PBEsol+DMFT gives CoPt4Fe3 (I4/mmm) (remark: not the ground state) a largest lasting moment of a d shell in the paramagnet of 2.654 μB and a largest instantaneous moment of a d shell of 2.861 μB. PET-OMat-S (machine-learned potential) predicts that Mg2GeSe4 (Fd-3m) (ε_biax = +1.5% in the (001) plane) has an energy relative to the unstrained cell of 2.431 meV/atom and a mean in-plane stress, positive in tension of 0.878 GPa. DFT (PBEsol) predicts that anatase-type SnO2 (remark: without LO-TO splitting) has a highest zone-center phonon of 722 cm⁻¹. In the lab, SnO2 (rutile (cassiterite), P42/mnm) shows a highest zone-centre phonon of 773 cm⁻¹ (Raman). LAK gives Ni7CuN2 (P4/mmm) (in the unit cell of Mn7CuN2) a magnetic moment of 0.41 μB per atom. r2SCAN meta-GGA gives MgBi (P6_3/mmc) (in the unit cell of LiBi) a theoretical band gap of 0.00 eV. HSE06 hybrid DFT predicts that LaGaN2 (P3_121) has a theoretical band gap of 3.82 eV. HSE06 hybrid DFT predicts that CuV2O6 (P-1) (+2% uniaxial deformation along [001], cell otherwise fixed) has a theoretical band gap of 3.50 eV. AM05 gives cubic Laves phase ScNi2 (external pressure of 2.5 GPa) a density of states within about 0.2 eV of the Fermi level of 0.691 states/eV per atom. PBEsol+U gives Sr2UZnO6 (Fm-3m) (remark: doubtful) a hole mass (harmonic mean over directions) of 1.379 m_e. r2SCAN meta-GGA predicts that Cu2CoAl4 (P4/mmm) has a density of 5.135 g/cm³, a mean distance to the nearest neighbour of 2.483 Å, a lattice constant a of 4.064 Å, a lattice constant c of 5.757 Å and a mean distance from the Cu site to its 8 nearest neighbours of 2.490 Å. PBE0 predicts that ScBi3Sb2Te9 (P3m1) has a theoretical band gap of 1.18 eV. AM05 predicts that BiSCl (Pnma) (in the unit cell of BiSBr) has a hole mass (harmonic mean over directions) of 0.949 m_e.